PBEsol run on rhombohedral GeNiO3 (R-3, rhombohedral), (0001) slab, 18.2 Å film finished: electron affinity = 4.61 eV
PBEsol run on trigonal MgCd2S3 (magnesium cadmium sulfide) (P3m1, trigonal), nitrogen-for-sulfur substitution (site 1 of 6), 1 in 18 (remark: doubtful: the moment doesn't fit the electron count, so bands are partly filled on this k-mesh) finished: net spin moment of the cell = 0.619 μB, largest spin moment on one atom = 0.108 μB
PBEsol run on tetragonal Ir-In-Sn compound Ir5In2Sn5 (I4mm, tetragonal), zinc-for-indium substitution, 1 in 6 (remark: doubtful: the average over energy may be far from the value at the Fermi level itself, and can even change the other way) finished: density of states within about 0.4 eV of the Fermi level = 0.404 states/eV per atom
HSE06 run on monoclinic Pd-Au-Ag compound PdAuAg4 (C2/m, monoclinic), (100) slab, 4.3 Å film finished: calculated band gap = 0.00 eV
rVV10 run on monoclinic CuGeO3 (C2/m, monoclinic) (remark: not the ground state; without LO-TO splitting) finished: highest zone-center phonon frequency = 730 cm⁻¹ [measured: CuGeO3 (orthorhombic, Pmma): highest zone-centre phonon 880 cm⁻¹ (powder, 300 K, FT-Raman spectroscopy)]
PBEsol run on orthorhombic AlGa5P4Sb2 (Pmm2, orthorhombic) finished: calculated widest gap near the Fermi level = 0.308 eV, calculated gap between filled and empty levels = 0.308 eV
PBEsol run on orthorhombic Ta-Ru-Pd compound Ta2Ru3Pd3 (Pmmm, orthorhombic), zinc-for-palladium substitution (next to 2 Pd, 6 Ru and 4 Ta), 1 in 12 finished: substitution energy = 0.22 eV
PBEsol run on Zr2NiS4 (Cm), (010) surface, 9.1 Å film finished: surface energy = 1.04 J/m²
HSE06 run on rhombohedral Sr3Ta2O8 (strontium tantalum oxide) (R-3m, rhombohedral), neutral oxygen vacancy (2-fold site), 52-atom cell, from the pure elements (remark: doubtful: it includes the strain energy of another functional's geometry) finished: formation energy = 5.54 eV
PBEsol run on L21 Cu2GdIn, (110) slab, 4.6 Å film finished: mean distance to the nearest neighbour = 2.695 Å, distance between the film's outermost nuclei = 2.836 Å, shortest distance between two atoms = 2.655 Å
LDA run on PuRu2Si2 (I4/mmm), In substituting for Si, 1 in 10 finished: density of states within about 0.4 eV of the Fermi level = 1.781 states/eV per atom, spin polarisation near the Fermi level = 69.33 %, net spin moment of the cell = 25.05 μB, largest spin moment on one atom = 4.736 μB
HSE06 run on monoclinic Zr2Ta3Ge4 (zirconium tantalum germanide) (P21/c, monoclinic), (100) slab, 13.0 Å film finished: density of states within about 0.2 eV of the Fermi level = 0.344 states/eV per atom
HSE06 run on monoclinic Cs2TlSb (cesium thallium antimonide) (P21/m, monoclinic), (010) slab, 7.1 Å film finished: surface energy = 0.21 J/m²
SevenNet-l3i5 (machine-learned potential) run on Sr5Bi2O2 (P4/mmm), F substituting for O, 1 in 8 finished: substitution energy = -0.46 eV
r²SCAN run on LaYSc6 (P-6m2) finished: density of states within about 0.4 eV of the Fermi level = 1.610 states/eV per atom
r²SCAN run on orthorhombic CaZnO2 (calcium zinc oxide) (Pnma, orthorhombic), (001) slab, 5.3 Å film finished: calculated smallest direct gap = 2.975 eV
PBEsol run on TbIr2B2 (Fddd), (100) surface, 8.7 Å film finished: surface energy = 2.06 J/m²
HSE06+D3(BJ) run on CdSn3Zn2O6 (Cm) finished: calculated widest gap near the Fermi level = 2.145 eV, calculated gap between filled and empty levels = 2.145 eV
r²SCAN run on orthorhombic Au-In-Bi compound Au2In2Bi (Cmc21, orthorhombic) finished: volume = 23.9 Å³ per atom
LDA run on rhombohedral Sc3GaO6 (scandium gallium oxide) (R-3, rhombohedral), lead-for-scandium substitution, 1 in 12 finished: net spin moment of the cell = 0.909 μB, largest spin moment on one atom = 0.223 μB
r²SCAN run on Hf5MoRu4 (P4/mmm), (110) surface, 9.1 Å film finished: work function = 4.44 eV
r2SCAN+D3(BJ) run on monoclinic HfSe6Te2Zr3 (Cm, monoclinic), chlorine-for-selenium substitution (site 4 of 6), 1 in 24 finished: substitution energy = -0.42 eV
DD-r2SCANH run on monoclinic RbLi2AcSb2 (rubidium lithium actinium antimonide) (C2/m, monoclinic) finished: calculated band gap = 1.62 eV
rVV10 run on triclinic ordered SnS1.5Te0.5 (P1, triclinic), neutral sulfur vacancy (site 2 of 6), 24-atom cell finished: density of states within about 0.4 eV of the Fermi level = 0.259 states/eV per atom